DFT results

Crystal & Space group & System & experiment & Method & Remark & Result \\
\hline
NiSi$_{2}$ & Fm$\bar{3}$m & ε$_{biax}$ = +1.5% in the (001) plane & unstrained NiSi2 (Fm-3m): volume 13.17 Å³/atom (diffraction) & GFN1-xTB (tight binding) & - & volume 15 Å³ per atom \\
ScB$_{5}$N$_{6}$ & R32 & - & - & PBE+D3(BJ) & - & mean electron effective mass 0.69 electron masses \\
layered hexagonal AlN & P6$_{3}$/mmc & starting from the P63/mmc structure & - & DFT-PBE & doubtful: it includes the strain energy of another functional's geometry & energy relative to the wurtzite structure 114.7 meV/atom \\
CoNi$_{2}$Al$_{3}$ & P4/mmm & - & - & DFT-r2SCAN & - & net magnetic moment 0.1 μB per atom \\
pyrochlore Tm$_{2}$Mn$_{2}$O$_{7}$ & - & - & - & PBE+U & - & volume 11 Å³ per atom \\
WO3 & P4/nmm & +3% uniaxial strain along [110], other dimensions held & - & DFT-PBE & - & lowest optical phonon at the zone centre (negative if imaginary) -341.0 cm⁻¹ \\
InMnO$_{3}$ & P6$_{3}$/mmc & ε$_{biax}$ = -0.8% in the (0001) plane & InMnO3 (P63cm): ordered moment 3.25 μB (for Mn, at 1.5 K, by neutron diffraction, on a powder) & DFT (LDA) & not the ground state & density of states within about 0.2 eV of the Fermi level 0.182 states/eV per atom; spin polarisation near the Fermi level 14.40 %; largest spin moment on one atom 3.679 μB \\
GaH$_{2}$F & P4/mmm & - & - & DFT-r2SCAN & - & lattice constant a 3.384 Å; lattice constant c 3.916 Å; density 3.361 g/cm³; mean distance to the nearest neighbour 1.758 Å \\
In$_{6}$NBr$_{3}$ & Fm$\bar{3}$m & - & - & DFT-PBEsol & - & volume 31 Å³ per atom \\
BaLaBi & I4/mmm & - & - & MACE-MPA-0 (machine-learned potential) & - & elastic constant C44 13.28 GPa \\
ordered PbZr$_{0.5}$Ti$_{0.5}$O$_{3}$ & Amm2 & - & - & PBE0 & - & computed band gap 4.4 eV \\
TiIn & P4/mmm & - & - & PW91 & - & volume 19 Å³ per atom \\
NaInSi$_{2}$O$_{6}$ pyroxene & - & - & - & HSEsol & - & computed smallest direct gap 5.561 eV \\
Mg2Zn3O5 & I-4m2 & +1.5% uniaxial strain along [001] & - & DFT-PBEsol & - & volume 12 Å³ per atom \\
Al$_{5}$GaN$_{6}$ & P31m & - & - & optB88-vdW & - & mean electron effective mass 0.30 electron masses \\
Cu2OF2 & C2/m & on the lattice of Sn2OF2 & - & rev-vdW-DF2 & - & largest spin moment on one atom 0.649 μB \\
KLi2AuO2 & Imm2 & - & - & vdW-DF-C09 & doubtful: it relaxed to a cell whose proportions differ from the given one's by over 8% & computed smallest direct gap 0.149 eV \\
Co$_{2}$NiRuSi$_{8}$ & Pmm2 & - & - & MACE-MPA-0 (machine-learned potential) & - & volume 14 Å³ per atom \\
MoPt & P$\bar{3}$m1 & - & MoPt (phase not stated): density 15.7 g/cm³ (approximate) & DFT-r2SCAN & - & density 15.46 g/cm³; mean distance to the nearest neighbour 2.733 Å; lattice constant a 2.759 Å; lattice constant c 18.97 Å; mean distance from the Pt site to its 12 nearest neighbours 2.799 Å \\
ordered Si$_{0.5}$Ge$_{0.5}$ & P$\bar{6}$m2 & (10$\bar{1}$0)-plane biaxial strain: -1.5%, cell clamped out of plane & - & GFN1-xTB (tight binding) & - & energy relative to the unstrained cell 6.211 meV/atom; mean in-plane stress, positive in tension -2.972 GPa \\
NaLaHf$_{2}$S$_{6}$ & Amm2 & - & - & DFT-PBE & - & mean electron effective mass 0.39 electron masses \\
ZrSiC$_{2}$ & P3m1 & - & - & DFT (LDA) & - & hole mass (harmonic mean over directions) 1.133 m_e \\
CrFe3O6 & R3 & +1% biaxial strain in the (0001) plane & - & PET-OMat-S (machine-learned potential) & - & volume 11 Å³ per atom \\
ordered Hf$_{0.2}$Zr$_{0.4}$Ti$_{0.4}$N & Immm & ε$_{biax}$ = -0.5% in the (001) plane & - & DFT-PBEsol & - & computed band gap 0.0 eV \\